Calculated properties

| crystal | space group | functional | computed least direct gap [eV] | measured |
|---|---|---|---|---|
| In3GaP4 | P-43m | r²SCAN | 1.22 | In0.75Ga0.25P (P63mc): band gap 1.6 eV (nanostructure, 10 K, photoluminescence assigned to band-to-band emission) |